Calculated properties

rev-vdW-DF2 gives a neutral Pt vacancy (next to 6 S) in Hf3Pt2S3Se7 [P3m1] (45-atom cell) a density of states within about 0.4 eV of the Fermi level of 0.327 states/eV per atom.
SCAN+rVV10 predicts that N substituting for Se (site 1 of 2) in 4Hb-TaSe2 [P63/mmc] (1 in 24) has a density of states within about 0.4 eV of the Fermi level of 0.534 states/eV per atom.
r2SCAN predicts that $\mathrm{Ta_{Zr}}$ in hafnium zirconium nitride HfZrN$_2$ [P$\bar{6}$m2, hexagonal] (1 out of 9) has a substitution energy of 1.5 eV.
MS1 predicts that the strontium cobalt copper phosphide Sr$_2$CoCuP$_2$ [P$\bar{6}$m2, hexagonal] (remark: doubtful: it includes the strain energy of another functional's geometry) has a formation energy of -0.7 eV per atom.
PET-OMat-S (machine-learned potential) predicts that MgTl$_2$SiTeSe$_3$ [Cm, monoclinic] has a formation energy of -0.6 eV per atom.
SCAN+rVV10 gives the (001) surface of YIrGa [Pnma] (11.5 Å film) a density of states within about 0.2 eV of the Fermi level of 0.624 states/eV per atom.
r2SCAN gives $\mathrm{S_{As}}^{×}$ in NiAsS [P2$_1$3, cubic] (simulation box of 24 atoms) a density of states within about 0.4 eV of the Fermi level of 0.522 states/eV per atom.
MACE-MPA-0 (machine-learned potential) predicts that the magnesium cadmium selenide MgCdSe$_2$ [I$\bar{4}$2d, tetragonal] has a shear modulus (Hill average) of 15.34 GPa, a Young's modulus (Hill average) of 41.03 GPa, an elastic constant C11 of 53.57 GPa, an elastic constant C12 of 36.00 GPa, an elastic constant C13 of 36.49 GPa and an elastic constant C33 of 54.10 GPa.
PBEsol gives a neutral N interstitial in In3Ga2N5 [Cm] (30-atom cell) a largest shift of a host atom of 0.645 Å.
HSE06 gives $\mathrm{Se_{N}}$ (site 2 of 2) in orthorhombic MgSiN$_2$ [Pna2$_1$, orthorhombic] (x_Se = 6.25%) a lattice constant a of 5.426 Å, a lattice constant b of 6.511 Å, a lattice constant c of 5.059 Å, a mean distance from the doped site to its 2 nearest neighbours of 2.337 Å and a change in volume per atom of 5.673 %.
r2SCAN predicts that $\mathrm{Sb_{P}}$ (next to 3 Al and 1 In) in In$_5$AlP$_2$As$_4$ [P3m1, trigonal] (1 out of 8) has a lattice constant a of 4.229 Å, a lattice constant c of 20.89 Å, a mean distance from the doped site to its 4 nearest neighbours of 2.712 Å and a change in volume per atom of 1.379 %.
HSE06 predicts that the (11$\bar{2}$0) face of lithium barium calcium phosphide Li$_2$BaCaP$_2$ [P$\bar{3}$m1, trigonal] (film 6.6 angstroms in thickness) has a mean distance to the nearest neighbour of 2.639 Å, a distance between the film's outermost nuclei of 5.252 Å and a shortest distance between two atoms of 2.412 Å.
r²SCAN+D3(BJ)-ATM gives $\mathrm{B_{Si}}$ in eulytine (Bi$_4$Si$_3$O$_{12}$) (1 out of 6) (remark: doubtful: the moment doesn't fit the electron count, so bands are partly filled on this k-mesh) a net spin moment of the cell of 0.766 μB and a largest spin moment on one atom of 0.069 μB.
PBEsol predicts that $\mathrm{Mo_{W}}$ in zirconium tungsten carbide Zr$_2$W$_2$C$_3$ [R$\bar{3}$m, rhombohedral] (1 out of 8) has a substitution energy of -0.1 eV.
r2SCAN gives $\mathrm{La_{Sr}}$ in intermetallic Sr$_2$Au$_3$Al$_6$ [P31m, trigonal] (1 out of 6) a lattice constant a of 7.972 Å, a lattice constant c of 4.258 Å, a mean distance from the doped site to its 15 nearest neighbours of 3.391 Å and a change in volume per atom of -0.197 %.
r2SCAN gives the (001) face of lead telluride PbTe$_2$ [Pa$\bar{3}$, cubic] (film 11.4 angstroms in thickness) an electron affinity of 3.8 eV.
r2SCAN predicts that CdAs2 [I4122] has a lattice constant a of 8.053 Å, a lattice constant c of 4.710 Å, a density of 5.702 g/cm³, a mean distance to the nearest neighbour of 2.537 Å and a mean distance from Cd to its 4 nearest neighbours of 2.724 Å. Measurements on CdAs2 (I4122) find a = 7.95, c = 4.68 Å (tetragonal) and a density of 5.64 g/cm³ (tetragonal).
PBEsol predicts that $\mathrm{Au_{Ni}}$ in intermetallic ZrNi$_4$In [F$\bar{4}$3m, cubic] (1 out of 16) has a substitution energy of 0.5 eV.
r²SCAN+D3(BJ) gives $\mathrm{As_{S}}$ (site 1 of 2) in 3R-MoS$_2$ [R3m, rhombohedral] (x_As = 12.5%) a lattice constant a of 3.208 Å, a lattice constant c of 17.77 Å, a mean distance from the doped site to its 3 nearest neighbours of 2.523 Å and a change in volume per atom of -1.428 %.
HSE06 predicts that Pd$_8$As$_2$P(100) [C2/m, monoclinic] (film 13.5 angstroms in thickness) has a density of states within about 0.2 eV of the Fermi level of 0.338 states/eV per atom.
DD-r²SCANH gives $\mathrm{B_{i}}^{×}$ in r-BN (simulation box of 64 atoms) a calculated widest gap near the Fermi level of 3.175 eV, a calculated gap between filled and empty levels of 3.175 eV, a net spin moment of the cell of 1 μB and a largest spin moment on one atom of 0.300 μB. Experiment gives undoped BN (3-layer polytype, R3m) an optical gap of 5.95 eV (8 K, micro-photoluminescence).
LDA predicts that the (11$\bar{2}$0) face of calcium manganese antimonide CaMn$_2$Sb$_2$ [P$\bar{3}$m1, trigonal] (film 6.3 angstroms in thickness) (remark: not the ground state) has a magnetic moment of 1.2 μB per atom.
r2SCAN gives intermetallic SrPdNiAl$_5$(010) [Imm2, orthorhombic] (film 10.8 angstroms in thickness) a density of states within about 0.2 eV of the Fermi level of 0.497 states/eV per atom.
r2SCAN gives intermetallic LaNi$_4$In$_6$(001) [I$\bar{4}$2m, tetragonal] (film 4.7 angstroms in thickness) a surface energy of 1.2 J/m².
HSE06 gives the (110) surface of RuNi3Al4 [P4/mmm] (6.2 Å film) a density of states within about 0.2 eV of the Fermi level of 0.302 states/eV per atom.
HISS predicts that $\mathrm{Va_{O}}^{×}$ (3-fold site) in nickel vanadium oxide NiVO$_4$ [C2/c, monoclinic] (simulation box of 36 atoms) has a calculated widest gap near the Fermi level of 1.449 eV, a calculated gap between filled and empty levels of 1.449 eV, a net spin moment of the cell of 8 μB and a largest spin moment on one atom of 1.661 μB.
r²SCAN+rVV10 gives As substituting for S in a sheet of MnS2 (1 in 24) (remark: doubtful: the moment doesn't fit the electron count, so bands are partly filled on this k-mesh) a net spin moment of the cell of 35.25 μB and a largest spin moment on one atom of 3.158 μB.
PBEsol gives intermetallic La$_3$Cu$_4$Zn$_7$ [C2/m, monoclinic] (remark: doubtful: it relaxed to a cell whose proportions differ from the given one's by over 8%) a density of states within about 0.4 eV of the Fermi level of 0.553 states/eV per atom.
HSE03 gives the (101) surface of Hf2Ge [I4/mcm] (10.2 Å film) (remark: doubtful: it includes the strain energy of another functional's geometry) a surface energy of 2.1 J/m².
r2SCAN predicts that $\mathrm{Al_{La}}^{×}$ (next to 4 Ag, 1 Al and 9 La) in intermetallic La$_4$AgAl [P4/mmm, tetragonal] (24-atom host supercell, chemical potentials taken from the elemental phases) has a formation energy of -0.2 eV.
TASK predicts that Ge3Si3N8 [P-6] has an onset of strong absorption (10 per μm) of 6.147 eV, a reflectance at 589 nm of 10.84 %, a refractive index at 589 nm of 1.982, an extinction coefficient at 589 nm of 0.000, a refractive index at 193 nm of 2.451 and an extinction coefficient at 193 nm of 0.291.
HSE06 gives TiMo$_2$SiC$_4$(11$\bar{2}$0) [P3m1, trigonal] (film 5.0 angstroms in thickness) (remark: doubtful: this k-mesh is coarse for a metal) an ionization energy of 4.2 eV.